indium(I) iodide in Fm$\bar{3}$m | PBE | calculated band gap: 1.3 eV
YScInN3 in P3m1, -2% uniaxial strain along [0001] | PBEsol | ε$_{s}$: 43
K2PdC2 in P-3m1, -2.25% biaxial strain in the (10-10) plane, other dimensions held | PBEsol (remark: doubtful) | harmonic mean of the directional hole effective masses: 0.648 mₑ
Sn in Imma, -4.5% biaxial strain in the (001) plane | GFN1-xTB (tight binding) (remark: doubtful) | cell volume per atom: 21 A^3/atom [lab value: unstrained Sn (I41/amd): volume 27.05 Å³/atom (diffraction)]
GaNaSe$_{2}$ in P$\bar{6}$m2, on the lattice of InGaSe2 | LDA | calculated band gap: 0.0 eV
SnRuBa$_{2}$O$_{6}$ in P4/mmm | SevenNet-l3i5 (machine-learned potential) | shear modulus (VRH average): 80.98 GPa | E$_{VRH}$: 206.2 GPa | stiffness matrix element C11: 271.2 GPa | stiffness matrix element C12: 96.15 GPa | stiffness matrix element C13: 92.54 GPa | stiffness matrix element C33: 260.9 GPa
GeZn2PAs in P4mm | PET-OMat-S (machine-learned potential) (remark: without LO-TO splitting) | top zone-centre optical mode: 216 cm^-1
alpha-nickel monosulfide, +2% biaxial strain in the (0001) plane, other dimensions held | RPBE (remark: without LO-TO splitting) | top zone-centre optical mode: 268 cm^-1 [lab value: unstrained NiS (R3m): highest zone-centre phonon 370 cm⁻¹ (Raman)]